At the rev-vdW-DF2 level, rhombohedral Te3As4 [#166] shows a mean atomic volume of 26 Å³/atom.
According to LDA, Sr2CdH6 [P-3m1] has a θD from the mean sound velocity of 418.7 K.
According to PBEsol, Hf3RhCo2Al3 [P-62m] has a mean atomic volume of 16 Å³/atom.
At the SevenNet-0 (machine-learned potential) level, tetragonal BaScSiF [#129] shows an enthalpy of formation of -1.7 eV per atom.
At the PBEsol+SOC level, tetragonal Hf3FeRh2 [#123] shows a magnetization M of 0.1 μB/atom.
According to HSE06, tetragonal NpMn2Si2 [#123] has a calculated electronic band gap of 0.0 eV.
According to r2SCAN, Bi2O2S [Pnnm] has an electron effective mass m* of 0.22 m_e.
At the PBEsol level, rhombohedral TaMoCo10 [#148] shows a magnetization M of 0.8 μB/atom.
At the r2SCAN level, monoclinic ZnVPO6 [#8] (remark: doubtful) shows a hole conductivity effective mass (directional harmonic mean) of 4.537 m_e.
At the PBEsol level, orthorhombic Cs2TiI3Cl3 [#42] shows an enthalpy of formation of -1.6 eV per atom.
At the HSE06 level, tetragonal UIr2Si2 [#129] (remark: not the ground state) shows a magnetization M of 0.5 μB/atom.
At the PBEsol level, trigonal CrV2MoN4 [#164] (-1% biaxial strain parallel to (0001)) shows a mean atomic volume of 8 Å³/atom.
According to MACE-MPA-0 (machine-learned potential), trigonal IrCo4Ag [#156] has a mean atomic volume of 13 Å³/atom.
At the PBEsol level, Ba2SrScO6 [Fm-3m] (at 6 GPa) shows a density of states within about 0.2 eV of the Fermi energy of 1.353 states/eV per atom.
At the LDA level, trigonal TaW2S4Se2 [#156] shows a density of states within about 0.2 eV of the Fermi energy of 0.324 states/eV per atom.
According to LDA, cubic CoFe7 [#225] (remark: doubtful: it includes the strain energy of another functional's geometry) has an enthalpy of formation of 0.3 eV per atom.
According to AM05, cubic NbRh7 [#225] has a mean atomic volume of 14 Å³/atom.
At the r2SCAN level, orthorhombic AgTeS2 [#31] (pressure: 3 GPa) shows a mean atomic volume of 23 Å³/atom.
According to HSEsol, cubic Au [#225] (biaxially strained by +1.5% in the (111) plane, cell otherwise fixed) has a calculated electronic band gap of 0.0 eV. In the lab, unstrained Au (Fm-3m) shows a band gap of 0 eV (a metal, no gap).
According to TM, cubic Cr2Ir [#227] has a mean atomic volume of 12 Å³/atom.
At the PET-OMat-S+D3(BJ) (machine-learned potential) level, triclinic C2H5N11O2 [#2] (pressure: 3 GPa) shows a mean atomic volume of 9 Å³/atom. Measurements on C2H5N11O2 (P-1) at ambient pressure find a volume of 10.44 Å³/atom (153 K, diffraction).
At the r2SCAN level, TiPd3 [Pmmn] (+3% biaxial strain in the (001) plane) shows a mean atomic volume of 15 Å³/atom. In experiments on unstrained TiPd3 (Pm-3m), the volume is 13.94 Å³/atom (diffraction).
At the PBEsol level, orthorhombic NiRu3Co2 [#38] shows a density of states within about 0.2 eV of the Fermi energy of 1.211 states/eV per atom, a spin polarisation in the vicinity of the Fermi level of -7.31 % and a maximum local spin moment of 1.099 μ_B.
At the optB88-vdW level, monoclinic Nb2Mo5 [#12] (remark: doubtful: it includes the strain energy of another functional's geometry) shows an enthalpy of formation of -0.1 eV per atom.